DFT results

orthorhombic CW2 (Pbcn) was studied in r2SCAN, where its density of states within about 0.4 eV of the Fermi level equals 0.460 states/eV per atom.
Within WC, N substituting for O (next to 3 Hf) in PbHfO3 (P-1) (1 in 18) (remark: doubtful: it includes the strain energy of another functional's geometry) is found to have a substitution energy of 4.7 eV.
orthorhombic AsIrTe (Pca21) was studied in MACE-MPA-0 (machine-learned potential), where its volume equals 20 Å³/atom.
B6P5N (P-62m) was studied in PET-OMat-S (machine-learned potential) (remark: doubtful: it includes the strain energy of another functional's geometry), where its formation energy equals -0.1 eV/atom.
Within r2SCAN+D3(BJ)-ATM, the (1 0 0) orthorhombic O4TiV surface (Pmma) (7.6 Å film) is found to have a density of states within about 0.2 eV of the Fermi level of 0.152 states/eV per atom and a spin polarisation near the Fermi level of 99.98 %.
A neutral S antisite on the Sn site in tetragonal PbS5Sn4 (I4) (30-atom cell, from the pure elements) was studied in PBEsol, where its formation energy equals 1.5 eV.
Ag3PtAlGa (Pm) was studied in SevenNet-l3i5 (machine-learned potential), where its bulk modulus equals 97 GPa.
The (10-10) surface of La3Rh2CuIn3 (P-62m) (19.5 Å film) was studied in r2SCAN+SOC, where its work function equals 2.6 eV.
Within PBEsol, In-site Si in L12 In3U (1 in 24) (remark: doubtful: the result may have an error that comes from the set-up or the analysis) is found to have a largest spin moment on one atom of 2.372 μB.
Zr-site Ti in monoclinic C2Hf3N3Zr2 (C2/m) (1 in 6) was studied in r2SCAN+SOC, where its density of states within about 0.4 eV of the Fermi level equals 0.226 states/eV per atom.
Within vdW-DF-C09, a neutral native Te interstitial in rhombohedral SbTe2Ti2 (R-3m) (35-atom cell, from the pure elements) (remark: doubtful: it includes the strain energy of another functional's geometry) is found to have a formation energy of 1.7 eV.
The (100) surface of Ag2In3 (C2/m) (4.5 Å film) was studied in MACE-MPA-0 (machine-learned potential), where its surface energy equals 0.4 J/m2.
Within LDA, hexagonal Al3CuNb2 (P63/mmc) (remark: doubtful: it includes the strain energy of another functional's geometry) is found to have a formation energy of -0.4 eV/atom.
Within vdW-DF2, Fe-site Cu in L12 Fe3Pt (1 in 24) (remark: doubtful: it includes the strain energy of another functional's geometry) is found to have a substitution energy of 0.1 eV.
Within r2SCAN, BaScSi (P4/nmm) is found to have a volume of 29 Å³/atom.
Within r2SCAN+D3(BJ), the (0 0 1) monoclinic CaO6V2 surface (C2/c) (11.1 Å film) is found to have an electron affinity of 4.1 eV.
B-site N in tetragonal B2CRh2Th (I4/mmm) (1 in 10) was studied in r2SCAN+rVV10, where its density of states within about 0.4 eV of the Fermi level equals 0.249 states/eV per atom.
In substituting for Sn in PdNi2Sn (P4/mmm) (25% In) was studied in vdW-DF3-opt1, where its density of states within about 0.4 eV of the Fermi level equals 0.950 states/eV per atom.
Within PBEsol, the (001) surface of NiAu2Zn2 (C2/m) (5.3 Å film) is found to have a surface energy of 1.0 J/m2.
the (11-20) rhombohedral NRhTi2 surface (R-3m) (8.7 Å film) was studied in BEEF-vdW (remark: doubtful: it includes the strain energy of another functional's geometry), where its surface energy equals 2.2 J/m2.
monoclinic C4TaTiWZr (Cm) was studied in LDA (remark: doubtful: it includes the strain energy of another functional's geometry), where its energy of mixing from ZrTi2WC4 and ZrTa2WC4 in the C2/m structure equals -13.62 meV/atom.
Within HSE06, Ba substituting for Ca in CaAl2S4 (I422) (1 in 4) is found to have a theoretical widest gap near the Fermi level of 4.612 eV and a theoretical gap between filled and empty levels of 4.612 eV. In the lab, undoped CaAl2S4 (Fddd) shows a band gap of 4.63 eV (single crystal, 300 K, optical energy gap).
The (100) surface of PdAu (Pmma) (7.0 Å film) was studied in r2SCAN, where its mean distance to the nearest neighbour equals 2.803 Å, its distance between the film's outermost nuclei equals 4.747 Å and its shortest distance between two atoms equals 2.802 Å.
Ag substituting for Pd (next to 4 Pd and 8 Pt) in IrPt4Pd3 (C2/m) (1 in 12) was studied in HSE06 (remark: doubtful: it includes the strain energy of another functional's geometry), where its substitution energy equals 0.1 eV.